CsRbMnHgF6 [F-43m] / r²SCAN (remark: doubtful: it includes the strain energy of another functional's geometry) / mixing enthalpy with respect to Fm-3m Rb2MnHgF6 and Fm-3m Cs2MnHgF6 1.650 meV per atom
MgO [I4/mmm], N-for-O substitution, -1.2% biaxial strain in the (001) plane, 1/16 doping / SevenNet-l3i5 (machine-learned potential) / energy of substitution 5.56 eV
Y2Sc3AlN6 [C2/m], neutral vacant Sc site (site 2 of 2), cell size N_atoms = 36 / PBE / average outward movement of the atoms coordinating the defect site 0.149 Å / maximum atomic displacement in the host lattice 0.237 Å
MoSeTe, neutral vacant Te site in a sheet, cell size N_atoms = 36 / PBEsol (remark: doubtful) / E_vac − E_VBM 5.54 eV
NbOSe [P6_3mc], two-dimensional structure, 2 ML / PBE / theoretical E_g 0.00 eV
Hf3SiO8(100) surface [Cmmm], 9.9 Å thick film / PBEsol / mean nearest-neighbour (NN) spacing 1.904 Å / slab thickness d between the centres of the outermost atoms 8.976 Å / shortest interatomic distance 1.725 Å
Au2Ge2Te5 [P-3m1] / PBE / formation energy from the elements -0.04 eV/atom
RhO2(110) surface [P4_2/mnm], 9.5 Å thick film / r²SCAN+rVV10 / DOS within ~0.2 eV of E_F 0.763 states/eV per atom
BiI3, two-dimensional structure / r²SCAN / average two-dimensional elastic modulus E_2D 12.06 N/m
Heusler ZrCu2Al(110) surface, 8.7 Å thick film / PBEsol / work function φ 4.39 eV
TaMo [Cmmm], (010) surface, 13.8 Å film / PBEsol / DOS within ~0.2 eV of E_F 0.769 states/eV per atom
Ti3VCo8Sn4 [Pm-3m] / WC / DOS within ~0.4 eV of E_F 0.732 states/eV per atom / spin polarisation near the Fermi level -1.02 % / highest spin magnetic moment among all atomic sites 1.005 Bohr magnetons
Ge3C(11-20) surface [P3m1], 3.6 Å thick film / LDA / mean nearest-neighbour (NN) spacing 1.992 Å / slab thickness d between the centres of the outermost atoms 2.929 Å / shortest interatomic distance 1.849 Å
Sr2PtAgAs2(11-20) surface [P-6m2], 8.7 Å thick film / PBEsol / work function φ 3.76 eV
GaAlN2 [P4/mmm] / PBEsol / a 2.927 Å / length of lattice vector c 4.143 Å / theoretical density 5.834 g/cm3 / mean nearest-neighbour (NN) spacing 2.070 Å / shortest interatomic distance 2.070 Å
Al2InGaTeSe3 [Cm], two-dimensional structure, 2 ML / PBE+D3(BJ) (remark: doubtful) / electron affinity 4.16 eV
CaSi2, (11-20) film, about 10 Å thick, with La for the outermost Ca / PBEsol / work function φ 3.78 eV
Hg2Zn3S4Se(010) surface [Imm2], 5.9 Å thick film / r²SCAN+D4 / electron affinity 4.11 eV
SnCSi6 [R3m], (11-20) surface, 3.8 Å film / PBE / mean nearest-neighbour (NN) spacing 2.135 Å / slab thickness d between the centres of the outermost atoms 2.779 Å / shortest interatomic distance 1.850 Å
NiCuAl [P3m1] / PET-OMat-S (machine-learned potential) / K_0 134 GPa
wurtzite-derived β-CuGaO2 / PBEsol / a 5.338 Å / length of lattice vector b 6.444 Å / length of lattice vector c 5.424 Å [experiment: a = 5.46, b = 6.61, c = 5.274 Å (293 K, synchrotron powder X-ray diffraction, on the paper's own axes)]
BaSrNF [R3m], (11-20) surface, 3.8 Å film / PBE / E_surf 0.47 J m-2
SnSiC2 [P3m1], Pb-for-Sn substitution (site 2 of 3), 1 of 12 replaced / PBEsol / a 3.326 Å / length of lattice vector c 16.45 Å / average distance from the dopant site to its 4 nearest neighbors 2.189 Å / change in cell volume per atom 0.569 %
Ga3P2As(100) surface [I-4m2], 7.8 Å thick film / HSE06@PBE / electron affinity 3.82 eV